First-principles data

Pt2FeNi2Si2 (C2/m), spin spiral with a rotation angle of 120° by DFT (PBEsol) → average nearest-neighbor distance 2.358 Å
strontium nitride chloride (Sr2NCl) (Fd-3m) by DFT (PBEsol) → cell volume per atom 22.3 Å3/atom [lab value: Sr2NCl (R-3m): volume = 22.81 Å³/atom (diffraction)]
zinc-blende ZnS (F-43m) by PET-OMat-S+D3(BJ) (machine-learned potential) → heat of formation -0.88 eV atom⁻¹ [lab value: formation enthalpy = -205.98 kJ/mol (sphalerite, 298.15 K)]
Mn5Ga2Ge (I-4m2), +2% biaxial strain in the (001) plane by DFT (PBEsol) (remark: not the ground state; doubtful) → length of lattice vector a 3.788 Å
carbon dioxide (CO2) (Pnma), orthorhombic Pna2_1 symmetry before relaxation by SCAN+rVV10 → calculated VBM–CBM gap 7.21 eV
ordered Hf2.5Zr0.5Se4 (P1), -0.5% axial strain in the [001] direction by r2SCAN meta-GGA → cell volume per atom 22.0 Å3/atom
ordered Sn0.125Si0.875 (R-3m), in the GeSi7 lattice by r2SCAN meta-GGA → average nearest-neighbor distance 2.336 Å, ⟨dNN⟩ (Sn site, 4-fold coordination) 2.632 Å
TlVF8 (Amm2) by CHGNet 0.3.0+D3(BJ) (machine-learned potential) → cell volume per atom 13.9 Å3/atom
Y2Co2CPb2 (C2/m) by PET-OMat-S (machine-learned potential) → G_VRH 31.43 GPa, modulus of elasticity (Hill average) 82.55 GPa, Poisson's ratio (Voigt–Reuss–Hill average) 0.313, longitudinal sound velocity vl (polycrystalline) 3.646 km s⁻¹, transverse elastic wave velocity in the polycrystal 1.901 km s⁻¹, θD from the mean sound velocity 234.5 K
V2ReS6 (Cm) by r²SCAN+D3(BJ) → cell volume per atom 16.8 Å3/atom
Ni7GeAs2 (I4/mmm) by DFT-LDA → DOS near EF (about ±0.2 eV) 0.473 states/eV per atom
Sc3HfCo4 (Pmmm), alternating spin-up and spin-down (010) planes by DFT (PBEsol) (remark: doubtful) → total magnetic moment per atom 0.00 Bohr magnetons per atom
Fe2B (I4/mcm) by DFT (PBEsol) → length of lattice vector a 4.988 Å, cell parameter along the c axis 4.159 Å, calculated density 7.865 g/cm^3, average nearest-neighbor distance 2.115 Å, shortest B–neighbor distance in the first coordination shell 2.079 Å, maximum distance from B to its first-shell neighbors 2.133 Å [lab value: a = 5.109 Å (tetragonal), density = 7.38 g/cm³ (tetragonal)]
CeCu2Sn2 (I4/mmm) by HSE06 hybrid DFT → total magnetic moment per atom 0.20 Bohr magnetons per atom
Tl2PdF3Br (Amm2), strained +2.25% in shear between [001] and [100] by HSE06 hybrid DFT → calculated smallest direct gap 2.933 eV, E(ε) − E(0) 0.131 meV atom⁻¹, σ_shear 0.079 GPa
Mn2Ni2Al7 (C2/m) by DFT (PBEsol) → heat of formation -0.39 eV atom⁻¹
ScGeSbS4 (R3m) by r²SCAN+rVV10 → calculated smallest direct gap 0.675 eV
CH3PbNO (Pnma) by SCAN+rVV10 → calculated VBM–CBM gap 3.64 eV
In6PN2Sb3 (Cm) by vdW-DF-cx → calculated VBM–CBM gap 0.00 eV
Ni5PtSi3 (Amm2) by r2SCAN meta-GGA → cell volume per atom 11.7 Å3/atom
V2PdCu (P4/mmm), strained +1.5% in shear between [001] and [110] by r2SCAN meta-GGA → DOS near EF (about ±0.2 eV) 0.873 states/eV per atom, average band velocity magnitude at EF 3.247 10⁵ m/s, E(ε) − E(0) 1.089 meV atom⁻¹, σ_shear 1.766 GPa
SbNSe (P21/c), -1% biaxial strain in the (001) plane by HSE06+D3(BJ) → calculated smallest direct gap 1.640 eV
Sc5Pt4In (P4/mmm) by PET-OMat-S (machine-learned potential) → heat of formation -1.07 eV atom⁻¹
Sn5SSe9 (P3m1) by DFT-LDA (remark: doubtful: it includes the strain energy of another functional's geometry) → heat of formation -0.36 eV atom⁻¹
ordered Hf0.5Ti1.5CoAu (Cm), pressure: 5 GPa by DFT (PBEsol) → DOS near EF (about ±0.4 eV) 0.865 states/eV per atom
ordered MoSe0.25Te1.75 (P3m1), under biaxial strain of -3.6% in the (0001) plane, other dimensions fixed by PBE0@PBE → calculated smallest direct gap 1.968 eV
Sr2NiO3Br (P4/nmm), in the Sr2NiO3Cl lattice by r2SCAN meta-GGA → calculated VBM–CBM gap 0.00 eV
K2AgAuCl5F (Fmm2) by ωB97X → calculated smallest direct gap 6.173 eV
MnPtZn2 (I4/mmm), pressure: 3 GPa by SevenNet-l3i5 (machine-learned potential) → C44 72.61 GPa, Poisson's ratio (Voigt–Reuss–Hill average) 0.368, longitudinal sound velocity vl (polycrystalline) 4.205 km s⁻¹, transverse elastic wave velocity in the polycrystal 1.920 km s⁻¹, θD from the mean sound velocity 268.0 K
Mo2IrGe2 (P4/mbm), in the Ti2IrGe2 lattice by r2SCAN meta-GGA → DOS near EF (about ±0.2 eV) 0.945 states/eV per atom
ordered Sn1.25Ge0.75Pb (P3m1) by r2SCAN meta-GGA → heat of formation 0.16 eV atom⁻¹
MgCd4S3Te2 (R3m), +1.5% uniaxial strain along [0001] by r2SCAN meta-GGA → E(ε) − E(0) 1.145 meV atom⁻¹, tension-positive uniaxial stress 0.936 GPa